Simulation summary

Q: What does WC give for ZrCoP (F-43m)?
A: The theoretical band-gap energy is 1.28 eV.

Task: estimate the HSE06@PBE result for monoclinic NaOH (P21/m) (-1.6% uniaxial strain along [001]).
Answer: theoretical band-gap energy 4.64 eV

Task: estimate the r2SCAN+rVV10 result for trigonal NbS3TeW (P3m1) ((0001) plane strained biaxially by +3%, remaining dimensions unchanged).
Answer: theoretical band-gap energy 0.00 eV

In experiments on unstrained CsSnCl1.5Br1.5 (alloy, Pm-3m), the band gap is 2.26 eV (diffuse reflectance).
Task: estimate the HSE06@PBE result for Cs2Sn2Cl3Br3 (P4mm) (+1.6% biaxial strain in the (110) plane).
Answer: theoretical band-gap energy 1.32 eV

Q: What does GW (G₀W₀@PBE) give for monoclinic AsB3O6 (C2)?
A: The theoretical band-gap energy is 7.02 eV.

Task: estimate the HSE03 result for tetragonal O6SnSr2Ti (I4/m) (uniaxial strain ∥ [110]: +3%, transverse dimensions constant).
Answer: theoretical band-gap energy 3.91 eV

Q: What does rev-vdW-DF2 give for monoclinic P2PtSe6Sn (C2) (+1% [001] uniaxial strain)?
A: The theoretical band-gap energy is 0.60 eV.

Task: estimate the HSE03 result for α-FeO4S (-2.4% [100] uniaxial strain).
Answer: theoretical band-gap energy 3.57 eV